orthorhombic ordered Ta0.5Nb0.5RuCoPt in No. 47 (superlattice, 2/2 stacking) was studied in MACE-MPA-0 (machine-learned potential), where its volume per atom equals 14.4 Å3/atom.
When SnTe (Fm-3m) is measured, the volume is 31.45 Å³/atom (diffraction). Within PET-MAD-S 1.6 (machine-learned potential), hexagonal SnTe in No. 194 is found to have a volume per atom of 33.1 Å3/atom.